First-principles data

## YCo9Si4 [I4/mcm]
GGA-PBE results
net spin moment: 0.35 μ_B/atom
lab value: saturation moment per atom = 0.1143 μB (polycrystal, 2 K, magnetisation)

## InGaSe3, nanosheet
r²SCAN results
remark: doubtful
E_vac − E_VBM: 6.54 eV

## Hf2Ta3MoC6 [Cm]
r²SCAN results
density of states within about 0.4 eV of the Fermi energy: 0.299 states/eV per atom

## Mg2HfSiO6 [R3]
GGA-PBE results
remark: doubtful
harmonic average of the effective mass of holes over crystal directions: 2.937 mₑ

## WSeTe [P-6m2]
revTPSS results
remark: doubtful: it includes the strain energy of another functional's geometry
total energy with respect to the P63mc-ordered phase: 4.250 meV/atom

## SnSi7C8 [P3m1], -1% uniaxial strain along [0001]
GGA-PBEsol results
strain-induced change in total energy: 1.743 meV/atom
σ (uniaxial, tension positive): -5.084 GPa

## rocksalt tantalum(IV) carbide
GGA-PBEsol results
mean atomic volume: 10.9 Å3/atom
lab value: volume = 11.04 Å³/atom (diffraction)

## InBAl2Sb4 [Pmm2]
GGA-PBEsol results
enthalpy of formation: 0.12 eV atom⁻¹

## SnSi5Ge6 [Pmm2]
HSE results
remark: doubtful: the step to a band edge, which was taken from another method's bands, may not hold here
calculated band gap E_g: 0.82 eV

## ZrNiSn [F-43m], on the lattice of ZrPtSn
GGA-PBE results
net spin moment: 0.00 μ_B/atom

## β-NbRu
GGA-PBE results
density of states within about 0.2 eV of the Fermi energy: 1.591 states/eV per atom
⟨v_F⟩: 3.086 10⁵ m/s

## lithium indate (LiInO2) [P-6m2], P = 4 GPa, initial space group P-6m2
GGA-PBE results
mean atomic volume: 12.3 Å3/atom